DFT results

At the HSE06+BSE level, ferroelectric LiNbO3 (space group R3c) (+2% equibiaxial strain in (0001)) shows an EB of the lowest-lying direct exciton of 0.718 eV, a lowest optically allowed excitonic transition energy of 4.475 eV and a n at 589 nm including e–h interaction of 2.360. Experiment gives unstrained LiNbO3 (trigonal, R3c) a refractive index of 2.286 (at 633 nm). According to HSE06+BSE, wolframite-type MgMoO4 (-1.2% equibiaxial strain in (001)) has an EB of the lowest-lying direct exciton of 0.745 eV, a lowest optically allowed excitonic transition energy of 3.330 eV and a n at 589 nm including e–h interaction of 2.382. Measurements on unstrained MgMoO4 (C2/m) find a refractive index of 1.83 (powder, at 589 nm, middle principal value, grain immersion in white light). At the HSE06+BSE level, hexagonal La2O3 (space group P-3m1) (+2% uniaxial strain along [1-100], other dimensions held) (remark: doubtful) shows an EB of the lowest-lying direct exciton of 0.505 eV and a n at 589 nm including e–h interaction of 2.206. Experiment gives unstrained La2O3 (P-3m1) a refractive index of 1.89 (at 2000 nm). According to HSE06+BSE, Al1 Na1 S2 (space group R3m) has an EB of the lowest-lying direct exciton of 0.439 eV and a n at 589 nm including e–h interaction of 2.456.